Simulation summary

| crystal | symmetry | functional | cell volume per atom [Å3/atom] | lab value |
|---|---|---|---|---|
| A-type yttrium oxide | - | DFT (PBE) | 13.7 | Y2O3 (Ia-3): volume = 14.90 Å³/atom (295 K, diffraction) |
| rhombohedral InGaS$_{3}$ | R32 | DFT (PBEsol) | 20.0 | - |
| monoclinic In$_{6}$AlGaN$_{8}$ | Cm | DFT (PBE) | 14.7 | - |
| WSeTe | R3m | PBE+D3(BJ) | 22.1 | - |